DFT-r2SCAN run on SnGePb in P3m1 finished: C33 = 80.57 GPa, C44 = 17.32 GPa, polycrystalline Poisson's ratio ν (Hill average) = 0.311, longitudinal wave speed c_L in a polycrystal = 3.124 km/s, polycrystalline transverse sound velocity = 1.636 km/s, Debye temperature from elastic wave velocities = 170.1 K
DFT-r2SCAN run on ZnBaAsH in P3m1 finished: average electron effective mass = 0.19 mₑ
TPSSh run on IrLiS2 in R-3m finished: computed energy gap = 1.8 eV
DFT-PBEsol run on AlGaScN3 in I4mm, (110) biaxial strain, ε_∥ = +4.5%, ε_⊥ = 0 finished: computed energy gap = 0.8 eV
DFT-r2SCAN run on MnP (manganese monophosphide) in Cmcm finished: DOS near E_F (about ±0.2 eV) = 0.665 states/eV per atom, average Fermi velocity = 1.986 10⁵ m/s
DFT-HSE06 run on C15 Co2Ti, +3% biaxial strain parallel to (110) finished: computed energy gap = 0.0 eV
DFT-PBEsol run on Zn4NiCa in P-6m2, using the CaNiCu4 cell parameters finished: DOS near E_F (about ±0.2 eV) = 0.478 states/eV per atom, intraband plasma frequency ω_p (isotropic average) = 5.837 eV, intraband plasma energy for polarisation parallel to the basal plane = 5.351 eV, Drude plasma energy ħω_p along the c axis = 6.703 eV, ρ_0λ averaged over transport directions = 10.29 10⁻¹⁶ Ω m², basal-plane resistivity scaling figure of merit (ρ_0λ) = 12.16 10⁻¹⁶ Ω m²
DFT-r2SCAN run on B2 iron monosilicide, (110) biaxial strain, ε_∥ = +2%, ε_⊥ = 0 (remark: without LO-TO splitting) finished: top zone-centre optical mode = 327 cm⁻¹ [expt.: unstrained FeSi (cubic B20, P213): highest zone-centre phonon 436 cm⁻¹ (Raman scattering)]
DFT-r2SCAN run on CdMgPt2Al in I-4m2 finished: V/N = 18 Å^3/atom
DFT-r2SCAN run on Sn2GePb5 in Pm, +1.5% biaxial strain in the (001) plane (remark: without LO-TO splitting) finished: top zone-centre optical mode = 168 cm⁻¹
rVV10 run on ZrSc2N2 in R-3m finished: ΔE_f = -1.6 eV per atom
rev-vdW-DF2 run on GaBiSc2O in P4/mmm (remark: doubtful: it includes the strain energy of another functional's geometry) finished: alloy formation enthalpy from the Pm-3m parent compounds Sc3GaO and Bi3GaO = 37.92 meV/atom
DFT-r2SCAN run on CaRbSbBr6 in P312 finished: ΔE_f = -1.7 eV per atom
DFT-PBEsol run on Ca2InSbO6 in C2/m, +0.8% biaxial strain in the (100) plane finished: average electronic part of the relative permittivity = 4.358, long-wavelength refractive index n_∞ averaged over polarisation directions = 2.088
PET-OMAD-S (machine-learned potential) run on PdCs2S2 in Immm (remark: without LO-TO splitting) finished: top zone-centre optical mode = 313 cm⁻¹
DFT-r2SCAN run on AlBN2 in P3m1 finished: a = 2.857 Å, c = 4.648 Å, volumetric mass density = 3.325 g/cc, ⟨d_NN⟩ = 1.642 Å, shortest Al–neighbor distance in the first coordination shell = 1.796 Å, d_max from Al to its first coordination shell = 1.883 Å